DFT results

GGA-PBE run on Ge₂SnN₄ (space group No. 9) (remark: doubtful: it includes the strain energy of another functional's geometry) finished: E_f = 0.21 eV per atom
SevenNet-0 (machine-learned potential) run on ordered In₀.₅AlGa₀.₅Se₃ (space group No. 8) (remark: doubtful: it relaxed to a cell whose proportions differ from the given one's by over 8%) finished: isotropic shear modulus μ (Hill approximation) = 8.94 GPa, isotropic Young's modulus in the Voigt–Reuss–Hill (VRH) scheme = 21.86 GPa, Poisson's ratio from the Hill-averaged bulk and shear moduli = 0.223, longitudinal acoustic velocity (polycrystalline average) = 2.413 km/s, S-wave velocity of the polycrystalline material = 1.442 km/s, θ_D from the mean sound velocity = 157.4 K
GGA-PBEsol run on copper indium oxide (space group No. 99), at 6 GPa finished: V/N = 11.2 Å³ per atom; vs experiment: CuInO2 (R-3m) at ambient pressure: volume 13.60 Å³/atom (diffraction)
GLLB-SC run on PbTi₂SnO₆ (space group No. 99), +1.5% isotropic strain within the (110) plane finished: hole eff. mass (directional harmonic avg.) = 0.652 mₑ
WC run on AgCrP₂Se₆, two-dimensional structure, uniaxial strain of +3.6% in the sheet plane, transverse to the shortest primitive vector finished: electron affinity = 4.57 eV
AM05 run on B2 rhodium aluminide (space group No. 221) (remark: doubtful) finished: Fermi-surface average of v_F = 5.273 10⁵ m/s
r2SCAN meta-GGA run on Ca₃Hg₂ (space group No. 127), +1.5% biaxial strain in (110), no Poisson relaxation finished: average DOS within approximately ±0.2 eV of the Fermi level = 0.760 states/eV per atom
r2SCAN meta-GGA run on TaNbO5 (space group C2/m), -2.4% uniaxial strain along [010] finished: hole eff. mass (directional harmonic avg.) = 1.808 mₑ, E(ε) − E(0) = 12.75 meV atom⁻¹, uniaxial normal stress (compression negative) = -10.17 GPa
SevenNet-0+D3(BJ) (machine-learned potential) run on LiInBr4 (space group Cmmm) finished: lowest zone-center optical phonon frequency (negative if imaginary) = -73.73 cm^-1
CHGNet 0.3.0 (machine-learned potential) run on MgCu₂O₃ (space group No. 36) finished: V/N = 11.6 Å³ per atom; vs experiment: MgCu2O3 (Pmmn): volume 9.94 Å³/atom (diffraction)
PET-MAD-S 1.6 (machine-learned potential) run on Au7In3Sn2Bi3 (space group P3m1), -1.5% biaxial strain in the (0001) plane finished: E(ε) − E(0) = 0.845 meV atom⁻¹, mean in-plane stress (negative in compression) = -0.403 GPa
PET-MAD-S 1.6 (machine-learned potential) run on Sc₂InN₃ (space group No. 139) finished: V/N = 11.8 Å³ per atom